How well do first-principles methods describe C10H22Cl4Se2Sn (C2/c)?

### Volume
| source | value | notes |
|---|---|---|
| expt. | 11.67 Å³/atom | 120 K, diffraction |
| MACE-MPA-0+D3(BJ) (machine-learned potential) | 12.67 Å³/atom | calculated |
| r²SCAN+D3(BJ) | 11.42 Å³/atom | calculated |
| r²SCAN+rVV10 | 11.23 Å³/atom | calculated |
| HSE06+D3 | 11.78 Å³/atom | calculated |
| rVV10 | 11.44 Å³/atom | calculated |